DFT results

cubic germanium nitride (#220)
functional: PET-OMat-S+D3(BJ) (machine-learned potential)
VRH shear modulus G: 96.62 GPa
VRH-averaged elastic modulus E: 247.2 GPa
elastic modulus C11: 259.7 GPa
elastic modulus C12: 150.1 GPa
elastic modulus C44: 141.2 GPa
polycrystalline Poisson's ratio ν (Hill average): 0.279
experiment: Ge3N4 (Fd-3m): shear modulus = 188 GPa (laser ultrasonics)

B27 titanium monosilicide(010) slab, 9.1 Å film
functional: DFT-LDA
DOS at the Fermi level: 0.465 states/eV per atom

orthorhombic zinc aluminate (#63)
functional: DFT (PBEsol)
calculated band gap: 3.46 eV

hexagonal Sn3Ge3N8 (#174), C-for-N substitution (next to 3 Sn), 1 in 16
functional: DFT (PBEsol)
substitution energy: 2.82 eV

rhombohedral chromium silicon telluride (#148), isolated sheet, 2 layers
functional: rev-vdW-DF2
orientationally averaged effective hole mass (harmonic average): 0.304 mₑ
max. atomic spin moment ms: 3.025 μB

monoclinic Ti3TaNb2C6 (#10)
functional: r2SCAN meta-GGA
heat of formation: -0.92 eV per atom

trigonal calcium zirconate (#156), neutral vacancy on the Zr sublattice, under +2% of biaxial strain in the (0001) plane (on the ordered crystal's own axes), 30-atom cell, from the pure elements
functional: DFT-LDA
E_f: 13.01 eV

In3Sb3SeS5Te3, isolated sheet
functional: PBE+D3
remark: doubtful
ionization potential (IP): 6.05 eV

trigonal BeZn2S3(11-20) slab (#156), 7.3 Å film
functional: DFT-LDA
remark: doubtful: it includes the strain energy of another functional's geometry
γ_surf: 0.62 J/m^2

orthorhombic TiMo (#67)
functional: PET-OMat-S (machine-learned potential)
average volume per atom: 16.3 Å³/atom

monoclinic HfTiGe2Si2(100) slab (#5), 8.8 Å film
functional: DFT (PBE)
DOS near EF (about ±0.2 eV): 0.505 states/eV per atom

rhombohedral InAlO3 (#155)
functional: DFT (PBEsol)
calculated width of the largest electronic gap close to EF: 2.473 eV
calculated electronic gap between occupied and empty levels: 2.473 eV